{"compound": "cubic Gd₂O₃", "method": "r2SCAN", "largest spin moment on one atom [μB]": 6.867}
{"compound": "PbSnSTe", "space_group": "R3m, #160", "system": "(112̄0) slab, 8.8 Å slab", "method": "LDA", "surface energy [J/m²]": 0.38}
{"compound": "Li₂TaNbO₆", "space_group": "R3, #146", "system": "Ti_Nb center, 1/4 substitution", "method": "PBEsol", "remark": "doubtful", "net spin moment of the cell [μB]": 0.999, "largest spin moment on one atom [μB]": 0.102}
{"compound": "HfTi₂N₃", "space_group": "P3̄m1, #164", "system": "B_N center (next to 3 Hf and 3 Ti), 1/12 substitution", "method": "PBE", "remark": "doubtful", "substitution energy [eV]": 2.35}
{"compound": "Ta₂Mo₂CN", "space_group": "I4̄m2, #119", "system": "(100) slab, 6.5 Å slab", "method": "PBE", "density of states within about 0.2 eV of the Fermi level [states/eV per atom]": 0.755}
{"compound": "diamond (C)", "system": "(110) slab, hydrogen-terminated film, 5.0 Å thick", "method": "HSE06@PBE", "ionization potential [eV]": 4.11}
{"compound": "NaLiTaNbS₆", "space_group": "R3, #146", "method": "PBE", "density [g/cm³]": 3.956, "mean distance to the nearest neighbour [Å]": 2.388, "lattice constant a [Å]": 6.522, "lattice constant c [Å]": 16.96, "mean distance from Li to its 6 nearest neighbours [Å]": 2.647, "mean distance from Na to its 6 nearest neighbours [Å]": 2.835}
{"compound": "InGaN₂", "space_group": "R3m, #160", "system": "(112̄0) slab, 10.1 Å slab", "method": "PBEsol", "mean distance to the nearest neighbour [Å]": 1.960, "distance between the film's outermost nuclei [Å]": 8.817, "shortest distance between two atoms [Å]": 1.859}
{"compound": "TaNbAsP", "space_group": "Imm2, #44", "system": "(100) slab, 10.1 Å slab", "method": "LDA", "density of states within about 0.2 eV of the Fermi level [states/eV per atom]": 0.510}
{"compound": "Se", "space_group": "Pm3̄m, #221", "system": "I_Se center, 1/64 substitution", "method": "PBEsol", "remark": "doubtful", "substitution energy [eV]": 0.38}
{"compound": "Cu₄Al", "space_group": "R3̄m, #166", "system": "(0001) slab, 10.4 Å slab", "method": "PBE", "work function [eV]": 4.76}
{"compound": "Cs2S3", "space_group": "Cmc21", "system": "(100) surface, 11.4 Å film", "method": "HSE06@PBE", "calculated smallest direct gap [eV]": 2.501}
{"compound": "Co₃Pd", "space_group": "Pmmm, #47", "method": "MACE-MPA-0 (machine-learned potential)", "shear modulus (Hill average) [GPa]": 91.14, "Young's modulus (Hill average) [GPa]": 233.7}
{"compound": "NiO", "space_group": "Fm-3m", "system": "(001) surface, 6.3 Å film", "experiment": "NiO (NaCl type, Fm-3m): work function 5.55 eV", "method": "PBE", "remark": "not the ground state", "work function [eV]": 4.37}
{"compound": "W₂Mo", "space_group": "Fmmm, #69", "system": "(010) slab, 8.9 Å slab", "method": "PBEsol", "surface energy [J/m²]": 3.41}
{"compound": "HfSnSe₄", "system": "2D slab", "method": "revPBE", "calculated band gap [eV]": 0.00}
{"compound": "zinc-blende GaAs", "space_group": "F-43m", "experiment": "volume 22.59 Å³/atom (diffraction)", "method": "PBEsol", "volume [Å³ per atom]": 23.0}
{"compound": "Li2O", "space_group": "Fm-3m", "system": "(111) surface, 13.2 Å film", "experiment": "bulk Li2O (Fm-3m): band gap 8.0 eV (single crystal)", "method": "PBE", "calculated band gap [eV]": 3.18}
{"compound": "MgZnSSe", "space_group": "P3m1, #156", "system": "(112̄0) slab, 6.1 Å slab", "method": "HSEsol", "calculated band gap [eV]": 3.62}
{"compound": "HfGeO₄", "space_group": "Cmmm, #65", "system": "neutral V_O center (next to 1 Ge and 2 Hf), 24-atom supercell", "method": "PBEsol", "mean outward shift of the defect site's first shell of neighbours [Å]": -0.126, "largest shift of a host atom [Å]": 0.527}
{"compound": "YNbO₄", "space_group": "P2₁, #4", "system": "(100) slab, 5.2 Å slab", "method": "PBE", "mean distance to the nearest neighbour [Å]": 1.987, "distance between the film's outermost nuclei [Å]": 4.328, "shortest distance between two atoms [Å]": 1.833}
{"compound": "SnGe₂SeTe₂", "space_group": "P3m1, #156", "method": "HSE06@PBE", "calculated smallest direct gap [eV]": 0.421}
{"compound": "MgZnSe₂", "space_group": "P3m1, #156", "system": "(112̄0) slab, 10.4 Å slab", "method": "PBE", "electron affinity [eV]": 3.73}
{"compound": "wurtzite SiGe", "space_group": "P63mc", "system": "(11-20) surface, 7.8 Å film, hydrogen-capped", "method": "HSE06", "calculated smallest direct gap [eV]": 2.859}
{"compound": "GaAl₂As₃", "space_group": "Imm2, #44", "method": "r2SCAN", "calculated smallest direct gap [eV]": 1.987}
{"compound": "fluorite CdF₂", "space_group": "Fm3̄m, #225", "system": "(110) slab, 9.7 Å slab", "experiment": "bulk CdF2 (Fm-3m): smallest direct gap 8.4 eV", "method": "HSE06@PBE", "calculated smallest direct gap [eV]": 4.977}
{"compound": "NaAgO", "space_group": "F4̄3m, #216", "system": "(110) slab, 6.0 Å slab", "method": "PBE", "mean distance to the nearest neighbour [Å]": 2.166, "distance between the film's outermost nuclei [Å]": 4.661, "shortest distance between two atoms [Å]": 2.059}
{"compound": "NiAl", "system": "(110) slab, about 8 Å thick, with germanium in place of the outermost aluminum", "method": "PBE", "work function [eV]": 4.72}
{"compound": "TaGe₂", "system": "(0001) slab, about 9 Å thick, with tungsten in place of the outermost tantalum", "method": "BLYP", "calculated band gap [eV]": 0.00}
{"compound": "HfZrSnSe₆", "space_group": "P312, #149", "system": "2D slab, 2 layers thick", "method": "PBE+D3(BJ)", "mean distance to the nearest neighbour [Å]": 2.685, "height between the outermost atoms [Å]": 9.338, "mean spacing of the layers [Å]": 6.135}
{"compound": "PtRu₂GaAl₂", "space_group": "Cmmm, #65", "system": "(100) slab, 6.4 Å slab", "method": "PBE", "surface energy [J/m²]": 1.93}
{"compound": "Ti₃Ta₃Ru₄Cu₂", "space_group": "P3̄m1, #164", "system": "(101̄0) slab, 3.8 Å slab", "method": "r2SCAN", "density of states within about 0.2 eV of the Fermi level [states/eV per atom]": 0.856}